DFT results

According to r²SCAN, CuGa2AsSe2 [Cmc21] has an E above hull of 99 meV/atom, a cohesive energy Ec of 3.35 eV atom⁻¹ and a calculated density of 5.36 g/cm3.

According to r2SCAN+rVV10, 1T-platinum(IV) selenide [P-3m1, #164] has an intraband plasma frequency of 0.95 eV, an RMS Fermi velocity of 3.25 ×10⁵ m/s, a figure of merit ρ0λ of 187 ×10⁻¹⁶ Ω m², a smallest principal plasma frequency of 0.88 eV, a largest principal plasma frequency of 1.06 eV and a ρλ along the most favorable axis of 152 ×10⁻¹⁶ Ω m². In experiments on it, the plasma energy is 1.09 eV (in the basal plane, at 10 K, from infrared reflectivity, on a single crystal).

At the r2SCAN+rVV10 level, CsCeTeS [P-6m2] shows a calculated smallest direct gap of 0.92 eV and a calculated Eg (with SOC) of 0.87 eV.

At the r²SCAN level, ZrNbAl6 [P4/mmm, #123] shows an interband ε2 at 3 eV of 25 and an interband ε2 at 5 eV of 15.

At the r²SCAN level, Ba2AgZn3Ga4 [P-4m2, #115] shows a Fermi-level DOS projected onto Ba 5d orbitals (per eV per Ba atom) of 0.69, a Fermi-level DOS projected onto Ag 4d orbitals (per eV per Ag atom) of 0.090, a Fermi-level DOS projected onto Zn 3d orbitals (per eV per Zn atom) of 0.014, a Fermi-level DOS projected onto Ga 4s orbitals (per eV per Ga atom) of 0.055 and a Fermi-level DOS projected onto Ga 4p orbitals (per eV per Ga atom) of 0.67.

At the r²SCAN level, Sc2CuAu [Fm-3m] shows a CIE 1976 lightness of 63, a CIE a* of 19, a b* of 4 and a C* (CIELAB color) of 20.

At the r2SCAN+U level, Ca3Co4O9 [P1, #1] shows a calculated smallest direct gap of 1.62 eV.

At the HSE06 level, VSiTe [P4/nmm, #129] shows a calculated energy band gap of 0.00 eV.

According to r2SCAN shifted to the HSE06 gap, Zr2NiPdSn2 [Pm, #6] has a refractive index along c* at a wavelength of 589 nm of 4.52, a refractive index for 589 nm light polarised parallel to the a-axis of 4.69 and an index of refraction for b-polarized light (589 nm) of 4.74.

At the r²SCAN level, YPTe [Pnma] shows an average electron effective mass of 0.49 m_e.

At the r²SCAN level, La2PtGa [P21/m, #11] shows an intraband plasma frequency of 3.03 eV, an RMS Fermi velocity of 3.52 ×10⁵ m/s, a figure of merit ρ0λ of 20.4 ×10⁻¹⁶ Ω m², a smallest principal plasma frequency of 2.55 eV, a largest principal plasma frequency of 3.58 eV and a ρλ along the most favorable axis of 14.7 ×10⁻¹⁶ Ω m².

According to r2SCAN+U+rVV10, Li2CeMnCl8 [P2/m, #10] has a valence band DOS mass of 5.9 m_e, an effective density of states for holes at T = 300 K of 3.6e+20 cm⁻³, a valence-band separation Ev1 − Ev2 within the VBM spin channel of 0.60 eV and a splitting between the highest spin-up and highest spin-down valence states of 0.79 eV.

At the r²SCAN level, Ca2PtGe [P21/m, #11] shows an ε1 at 633 nm of -0.95 and an imaginary part of the dielectric function at 633 nm of 9.5.

At the r²SCAN level, Rb2Na(CO3)2 [R-3m] shows a shortest C–O bond length of 1.28 Å, a shortest Na–O bond length of 2.39 Å and a shortest Rb–O bond length of 2.93 Å.

At the r²SCAN level, Co4Ni3 [P63/m, #176] shows a shortest Co–Co distance of 2.45 Å and a shortest Ni–Ni distance of 2.45 Å.

According to r²SCAN, HfNiPtCu [I-4m2, #119] has an avg. Bader vol. (Hf) of 12.1 Å3, an avg. Bader vol. (Ni) of 12.8 Å3, an avg. Bader vol. (Pt) of 20.0 Å3 and an avg. Bader vol. (Cu) of 12.4 Å3.